crystal & symmetry & case & lab value & functional & remark & result \\
\hline
Co$_2$Ru$_2$TiHfSc$_2$ & P4mm & 1 + 1 superlattice & - & SevenNet-l3i5 (machine-learned potential) & - & shear modulus (Hill average) 40.25 GPa; Young's modulus (Hill average) 111.5 GPa; elastic constant C11 254.9 GPa; elastic constant C12 123.4 GPa; elastic constant C13 119.9 GPa; elastic constant C33 227.9 GPa \\
Hf2Zr4Pt3Rh3 & Pmmn & 2 + 2 superlattice & - & PET-MAD-S 1.6 (machine-learned potential) & - & shear modulus (Hill average) 57.86 GPa; Young's modulus (Hill average) 155.3 GPa; Poisson's ratio (Hill average) 0.342; longitudinal speed of sound in a polycrystal 4.467 km/s; transverse speed of sound in a polycrystal 2.187 km/s; elastic Debye temperature 276.6 K \\
cubic antiperovskite Sr$_3$SiO & Pm-3m & - & - & PBEsol & - & shear modulus (Hill average) 41.06 GPa; Young's modulus (Hill average) 97.71 GPa; elastic constant C11 110.4 GPa; elastic constant C12 23.55 GPa; elastic constant C44 39.56 GPa; highest zone-centre vibration of the computed cell 284.2 cm⁻¹ \\
GdYRu2Pd2 & Imm2 & 1 + 1 superlattice & - & PET-OMat-S (machine-learned potential) & - & shear modulus (Hill average) 51.94 GPa; Young's modulus (Hill average) 138.3 GPa; highest zone-centre vibration of the computed cell 246.5 cm⁻¹; Poisson's ratio (Hill average) 0.332; longitudinal speed of sound in a polycrystal 4.569 km/s; transverse speed of sound in a polycrystal 2.292 km/s \\
InZnAsSe & R3m & - & - & SevenNet-0 (machine-learned potential) & - & shear modulus (Hill average) 18.34 GPa; Young's modulus (Hill average) 48.56 GPa; elastic constant C11 74.44 GPa; elastic constant C12 34.52 GPa; elastic constant C13 29.55 GPa; elastic constant C33 77.06 GPa \\
TaNi3AlGa & Pmmm & 1 + 1 superlattice & - & PET-OMat-S (machine-learned potential) & - & shear modulus (Hill average) 58.31 GPa; Young's modulus (Hill average) 157.2 GPa; Poisson's ratio (Hill average) 0.348; longitudinal speed of sound in a polycrystal 5.060 km/s; transverse speed of sound in a polycrystal 2.443 km/s; elastic Debye temperature 349.0 K \\
Ir$_6$TiZr & R-3m & 2 + 2 superlattice & - & MACE-MPA-0 (machine-learned potential) & - & shear modulus (Hill average) 164.6 GPa; Young's modulus (Hill average) 415.7 GPa; Poisson's ratio (Hill average) 0.262; longitudinal speed of sound in a polycrystal 5.391 km/s; transverse speed of sound in a polycrystal 3.060 km/s; elastic Debye temperature 408.4 K \\
AlTaSi & P2$_1$/m & 4 + 4 superlattice & - & PET-OMat-S (machine-learned potential) & - & shear modulus (Hill average) 77.24 GPa; Young's modulus (Hill average) 196.9 GPa; Poisson's ratio (Hill average) 0.275; longitudinal speed of sound in a polycrystal 5.463 km/s; transverse speed of sound in a polycrystal 3.044 km/s; elastic Debye temperature 403.2 K \\
TaTiW2 & Pmma & 2 + 2 superlattice & - & EAM (force field) & - & shear modulus (Hill average) 100.7 GPa; Young's modulus (Hill average) 263.8 GPa; Poisson's ratio (Hill average) 0.310; longitudinal speed of sound in a polycrystal 4.963 km/s; transverse speed of sound in a polycrystal 2.606 km/s; elastic Debye temperature 339.5 K \\
SnZrGe$_2$O$_8$ & Cmmm & 1 + 1 superlattice & - & MACE-MPA-0 (machine-learned potential) & - & shear modulus (Hill average) 101.2 GPa; Young's modulus (Hill average) 258.5 GPa; Poisson's ratio (Hill average) 0.277; longitudinal speed of sound in a polycrystal 7.448 km/s; transverse speed of sound in a polycrystal 4.135 km/s; elastic Debye temperature 611.1 K \\
Ta3W3Au2 & R32 & 1 + 1 superlattice & - & EAM (force field) & - & shear modulus (Hill average) 84.37 GPa; Young's modulus (Hill average) 227.3 GPa; highest zone-centre vibration of the computed cell 233.4 cm⁻¹; Poisson's ratio (Hill average) 0.347; longitudinal speed of sound in a polycrystal 4.557 km/s; transverse speed of sound in a polycrystal 2.206 km/s \\
Ga$_2$InAsPSb & Pmn2$_1$ & 2 + 2 superlattice & - & PET-MAD-S 1.6 (machine-learned potential) & - & shear modulus (Hill average) 32.75 GPa; Young's modulus (Hill average) 82.65 GPa; Poisson's ratio (Hill average) 0.262; Vickers hardness (empirical estimate) 4.945 GPa; longitudinal speed of sound in a polycrystal 4.401 km/s; transverse speed of sound in a polycrystal 2.500 km/s \\
Cd$_2$SeS & P3m1 & 3 + 3 superlattice & - & Stillinger-Weber (force field) & - & shear modulus (Hill average) 35.91 GPa; Young's modulus (Hill average) 89.09 GPa; Poisson's ratio (Hill average) 0.240; longitudinal speed of sound in a polycrystal 4.447 km/s; transverse speed of sound in a polycrystal 2.599 km/s; elastic Debye temperature 288.8 K \\
GdCsSe$_2$ & R-3m & - & - & MACE-MPA-0+D3(BJ) (machine-learned potential) & - & shear modulus (Hill average) 23.03 GPa; Young's modulus (Hill average) 56.97 GPa; elastic constant C11 68.12 GPa; elastic constant C12 16.98 GPa; elastic constant C13 21.87 GPa; elastic constant C33 67.37 GPa \\
Pt$_2$Ir$_2$PdV & C2/m & 1 + 1 superlattice & - & MACE-MPA-0 (machine-learned potential) & - & shear modulus (Hill average) 114.0 GPa; Young's modulus (Hill average) 299.5 GPa; highest zone-centre vibration of the computed cell 196.7 cm⁻¹; Poisson's ratio (Hill average) 0.313; longitudinal speed of sound in a polycrystal 4.885 km/s; transverse speed of sound in a polycrystal 2.549 km/s \\
HgAgHf$_4$N$_2$ & P-6m2 & 1 + 1 superlattice & - & PET-OMAD-S (machine-learned potential) & - & shear modulus (Hill average) 64.69 GPa; Young's modulus (Hill average) 169.6 GPa; highest zone-centre vibration of the computed cell 527.9 cm⁻¹; Poisson's ratio (Hill average) 0.311; longitudinal speed of sound in a polycrystal 4.140 km/s; transverse speed of sound in a polycrystal 2.168 km/s \\
Tm2PdPtSb2 & P-4m2 & 1 + 1 superlattice & - & MACE-MPA-0 (machine-learned potential) & - & shear modulus (Hill average) 45.08 GPa; Young's modulus (Hill average) 117.9 GPa; Poisson's ratio (Hill average) 0.307; longitudinal speed of sound in a polycrystal 3.934 km/s; transverse speed of sound in a polycrystal 2.075 km/s; elastic Debye temperature 241.7 K \\
CdZnSe$_2$ & R3m & 1 + 1 superlattice & - & Stillinger-Weber (force field) & - & shear modulus (Hill average) 30.04 GPa; Young's modulus (Hill average) 77.28 GPa; Poisson's ratio (Hill average) 0.286; longitudinal speed of sound in a polycrystal 4.248 km/s; transverse speed of sound in a polycrystal 2.325 km/s; elastic Debye temperature 263.7 K \\
Al3 Co1 Ni2 Pt1 Ru1 & R3m & m/n superlattice, m = 1, n = 1 & - & MACE-MPA-0 (machine-learned potential) & - & shear modulus (Hill average) 42.51 GPa; Young's modulus (Hill average) 118.4 GPa; elastic constant C11 296.2 GPa; elastic constant C12 149.0 GPa; elastic constant C13 114.4 GPa; elastic constant C33 310.9 GPa \\
V$_8$WMo & P4/n & 2 + 2 superlattice & - & MACE-MPA-0 (machine-learned potential) & - & shear modulus (Hill average) 46.36 GPa; Young's modulus (Hill average) 129.4 GPa; Poisson's ratio (Hill average) 0.396; longitudinal speed of sound in a polycrystal 5.732 km/s; transverse speed of sound in a polycrystal 2.377 km/s; elastic Debye temperature 332.9 K \\
zinc-blende GaN & F-43m & - & C11 = 285 GPa (4.7 K, picosecond acoustics); GaN (F-43m): Young's modulus = 293 GPa (film, Berkovich nanoindentation), C12 = 149 GPa (film, 515 nm, 295 K, surface Brillouin scattering), C44 = 157.7 GPa (film, 515 nm, 295 K, surface Brillouin scattering); GaN (P63mc): Poisson's ratio = 0.183 (298 K); GaN (hexagonal, P63mc): shear modulus = 121 GPa (Voigt average of measured single-crystal stiffnesses) & PBEsol & - & shear modulus (Hill average) 106.9 GPa; Young's modulus (Hill average) 269.7 GPa; elastic constant C11 271.2 GPa; elastic constant C12 146.9 GPa; elastic constant C44 153.8 GPa; Poisson's ratio (Hill average) 0.261 \\
Ni$_2$AuCuCo & Pmn2$_1$ & 2 + 2 superlattice & - & MACE-MPA-0 (machine-learned potential) & - & shear modulus (Hill average) 63.05 GPa; Young's modulus (Hill average) 167.1 GPa; Poisson's ratio (Hill average) 0.325; longitudinal speed of sound in a polycrystal 4.612 km/s; transverse speed of sound in a polycrystal 2.348 km/s; elastic Debye temperature 335.9 K \\
SnInAu$_2$ & P-6m2 & 1 + 1 superlattice & - & PET-OMAD-S (machine-learned potential) & - & shear modulus (Hill average) 22.22 GPa; Young's modulus (Hill average) 61.35 GPa; highest zone-centre vibration of the computed cell 159.4 cm⁻¹; Poisson's ratio (Hill average) 0.380; longitudinal speed of sound in a polycrystal 3.122 km/s; transverse speed of sound in a polycrystal 1.372 km/s \\
Co$_4$Rh & C2/m & - & - & PET-OMat-S (machine-learned potential) & - & shear modulus (Hill average) 85.32 GPa; Young's modulus (Hill average) 216.5 GPa; highest zone-centre vibration of the computed cell 239.3 cm⁻¹; Poisson's ratio (Hill average) 0.269; longitudinal speed of sound in a polycrystal 5.286 km/s; transverse speed of sound in a polycrystal 2.974 km/s \\
IrCoTa & Pmma & 2 + 2 superlattice & - & PET-OMat-S (machine-learned potential) & - & shear modulus (Hill average) 116.8 GPa; Young's modulus (Hill average) 304.4 GPa; Poisson's ratio (Hill average) 0.303; longitudinal speed of sound in a polycrystal 4.959 km/s; transverse speed of sound in a polycrystal 2.635 km/s; elastic Debye temperature 361.8 K \\
Mo$_2$Nb$_2$C$_3$ & R3m & 4 + 4 superlattice & - & PET-OMAD-S (machine-learned potential) & - & shear modulus (Hill average) 105.2 GPa; Young's modulus (Hill average) 277.1 GPa; Poisson's ratio (Hill average) 0.317; longitudinal speed of sound in a polycrystal 6.837 km/s; transverse speed of sound in a polycrystal 3.537 km/s; elastic Debye temperature 519.6 K \\
Ca$_6$S$_5$ & C2/m & - & - & PET-OMAD-S (machine-learned potential) & - & shear modulus (Hill average) 35.90 GPa; Young's modulus (Hill average) 87.18 GPa; Poisson's ratio (Hill average) 0.214; longitudinal speed of sound in a polycrystal 6.248 km/s; transverse speed of sound in a polycrystal 3.769 km/s; elastic Debye temperature 430.5 K \\
IrAlTa$_3$Zr$_3$ & R32 & 2 + 2 superlattice & - & MACE-MPA-0 (machine-learned potential) & - & shear modulus (Hill average) 54.01 GPa; Young's modulus (Hill average) 144.8 GPa; elastic constant C11 221.0 GPa; elastic constant C12 110.4 GPa; elastic constant C13 126.2 GPa; elastic constant C33 198.3 GPa \\
Ni$_2$Fe$_2$V & C2/m & - & - & MACE-MPA-0 (machine-learned potential) & not the ground state & shear modulus (Hill average) 69.07 GPa; Young's modulus (Hill average) 182.2 GPa; highest zone-centre vibration of the computed cell 227.3 cm⁻¹; Poisson's ratio (Hill average) 0.319; longitudinal speed of sound in a polycrystal 5.688 km/s; transverse speed of sound in a polycrystal 2.935 km/s \\
AlCo$_2$ZrY & Imm2 & - & - & PET-OMat-S (machine-learned potential) & - & shear modulus (Hill average) 32.91 GPa; Young's modulus (Hill average) 90.03 GPa; Poisson's ratio (Hill average) 0.368; longitudinal speed of sound in a polycrystal 5.011 km/s; transverse speed of sound in a polycrystal 2.290 km/s; elastic Debye temperature 297.7 K \\
BiMnNi$_6$ & R-3m & 2 + 2 superlattice & - & PET-OMat-S (machine-learned potential) & - & shear modulus (Hill average) 62.76 GPa; Young's modulus (Hill average) 165.8 GPa; Poisson's ratio (Hill average) 0.320; longitudinal speed of sound in a polycrystal 4.848 km/s; transverse speed of sound in a polycrystal 2.492 km/s; elastic Debye temperature 356.6 K \\
NbMoNi6 & P-3m1 & 2 + 2 superlattice & - & SevenNet-l3i5 (machine-learned potential) & - & shear modulus (Hill average) 45.32 GPa; Young's modulus (Hill average) 126.8 GPa; Poisson's ratio (Hill average) 0.399; longitudinal speed of sound in a polycrystal 5.398 km/s; transverse speed of sound in a polycrystal 2.210 km/s; elastic Debye temperature 324.4 K \\